Computed values

compound & symmetry & case & method & cell volume per atom [A^3/atom] & expt. \\
\hline
BC8 silicon & - & (111) plane strained biaxially by -0.5% & r²SCAN & 18.2 & unstrained Si (Ia-3): volume = 18.26 Å³/atom (diffraction) \\
Ga3In2As2Sb3 & R3m, no. 160 & (10-10) plane strained biaxially by +1% & GGA-PBEsol & 28.8 & - \\